TaPd in P4/nmm, Pb-on-Ta substitution (PbTa), substitution level 1/16
functional: HSE06
substitutional energy: 1.2 eV

ZrNbTi6Si8 in P2/m, neutral Ti vacancy (VTi) (site 3 of 4), calculated in a cell of 32 atoms
functional: PBEsol+DMFT
maximum long-time d-shell magnetic moment in the paramagnetic phase: 0.149 μB
maximum equal-time d-shell moment: 1.697 μB

cubic HfV2O7 in Pa-3, C-on-O substitution (C_O) (next to 2 V), substitution level 1/28
functional: HSE06
calculated widest band gap in the vicinity of the Fermi level: 2.660 eV
calculated gap between the highest occupied and lowest unoccupied levels: 2.660 eV
total magnetic moment per cell: 2 μB

PuCl3 in P63/m
functional: LDA+U
net magnetic moment μ: 1.2 Bohr magnetons per atom

Ti3WSi8 in C222
functional: r2SCAN
unit-cell edge length a: 8.199 Å
cell parameter along the b axis: 8.506 Å
unit-cell parameter c: 4.729 Å

TlNiO3(001) slab in Pnma, 5.2-Å-thick slab
functional: r2SCAN
surface energy σ: 1.0 J/m2

V3AsN in Cmcm, (110) surface, 5.9 Å film
functional: HSE06
DOS near EF (about ±0.2 eV): 0.515 states/eV per atom

Zn4SSeTe2 in R3m, I substituting for Se (site 2 of 2), 1 in 6
functional: r2SCAN+D3(BJ)+SOC
remark: doubtful: it includes the strain energy of another functional's geometry
substitutional energy: 2.0 eV

RhPt3(11-20) slab in R-3m, 12.4-Å-thick slab
functional: PBEsol
DOS near EF (about ±0.2 eV): 1.815 states/eV per atom

CsTlTeSe2(010) slab in C2/m, 8.1-Å-thick slab
functional: PBEsol+D3(BJ)
remark: doubtful: it includes the strain energy of another functional's geometry
surface energy σ: 0.4 J/m2

SrNiGe2 in Cmcm, (001) surface, 4.2 Å film
functional: r2SCAN
surface energy σ: 0.9 J/m2

Y3MnAl3Si2 in P-62m, (10-10) surface, 11.8 Å film
functional: HSE03
remark: not the ground state
DOS near EF (about ±0.2 eV): 0.375 states/eV per atom
spin polarisation near the Fermi level: -30.05 %
max. atomic spin moment ms: 3.648 μB

Y5InAl4 in P4/mmm
functional: PBEsol
formation energy from the elements: -0.5 eV atom⁻¹

HfNbAg in P4/nmm, (100) surface, 6.8 Å film
functional: HSE06
remark: doubtful: it includes the strain energy of another functional's geometry
surface energy σ: 2.0 J/m2

Sr4BiTe2Br in I4/mmm
functional: HSE06
calculated widest band gap in the vicinity of the Fermi level: 1.652 eV
calculated gap between the highest occupied and lowest unoccupied levels: 1.652 eV

MgAlB4 in P6/mmm
functional: r2SCAN
unit-cell edge length a: 3.029 Å
unit-cell parameter c: 6.703 Å
density ρ: 2.947 g/cc
average nearest-neighbor distance: 1.974 Å
smallest interatomic separation: 1.749 Å
measured: a = 3.047, c = 6.724 Å (298 K, synchrotron X-ray powder diffraction)

Nb7Rh6(10-11) slab in R-3m, 13.3-Å-thick slab
functional: HSE06
electron work function: 4.2 eV

Pd2BiO4 in P-1, Pt substituting for Pd (site 3 of 4), 1 in 8
functional: r2SCAN
DOS near EF (about ±0.4 eV): 0.236 states/eV per atom

Mo7CrN8 in P3m1, Bi-on-Mo substitution (BiMo) (site 3 of 3), substitution level 1/14
functional: r2SCAN
unit-cell edge length a: 5.807 Å
unit-cell parameter c: 5.663 Å
mean dopant-site bond length (CN = 6): 2.409 Å
change in cell volume per atom: 5.200 %

Zr4Sb2AsP(11-20) slab in P-3m1, 9.6-Å-thick slab
functional: PBEsol
surface energy σ: 1.7 J/m2

V4AuSiC2(11-20) slab in P-6m2, 5.8-Å-thick slab
functional: SevenNet-l3i5 (machine-learned potential)
surface energy σ: 2.6 J/m2

ZnInF5 in C2/c, neutral F vacancy (VF) (site 2 of 3), calculated in a cell of 28 atoms
functional: r2SCAN
average outward displacement of the defect's nearest neighbors: 0.235 Å
maximum displacement of a host atom from its unrelaxed position: 0.339 Å

Ti4CuSi4 in C2/m
functional: MACE-MPA-0 (machine-learned potential)
wavenumber of the lowest-lying optical phonon at the Brillouin zone centre (negative if imaginary): 108.2 cm^-1

Hf5Si3 in P63/mcm, In-on-Hf substitution (InHf) (15-fold site), substitution level 1/20
functional: rev-vdW-DF2
remark: doubtful: it includes the strain energy of another functional's geometry
substitutional energy: 2.2 eV

BaZnGe, (11-20)-cut slab, ≈9 Å thick, Ba → La substitution at the outermost Ba sites
functional: HSE06
calculated band gap: 0.0 eV

Mg2Zn3SSe4(11-20) slab in R3m, 4.0-Å-thick slab
functional: EV93
calculated band gap: 2.6 eV

Ta3MoVSe10 in R3m, neutral Se vacancy (Vac_Se) (site 2 of 10), 45-atom supercell, elemental reference states
functional: LDA
remark: doubtful: it includes the strain energy of another functional's geometry
formation enthalpy: 1.5 eV

TiRhPtZn(100) slab in I-4m2, 10.0-Å-thick slab
functional: HSE06
electron work function: 4.5 eV

Bi2Sb2S3Se3 in Pmc21, ultrathin sheet, 2 layers thick
functional: rVV10
harmonic average of the effective mass of holes over crystal directions: 0.539 m_e

Mg2Cr2O7, (110)-cut slab, thickness ≈ 15 Å, indices referred to the ordered cell, Se substituted for the outermost O
functional: PBEsol
CBM depth below vacuum: 5.1 eV

VRh3 in P63/mmc, neutral Rh vacancy (Vac_Rh), 24-site supercell, μ_V at the V-rich limit
functional: r2SCAN+SOC
formation enthalpy: 2.0 eV

Bi2SiO5 in Cmc21, Ga substituting for Si, 1 in 4
functional: PBEsol
remark: doubtful: the moment doesn't fit the electron count, so bands are partly filled on this k-mesh
total magnetic moment per cell: 0.684 μB
max. atomic spin moment ms: 0.098 μB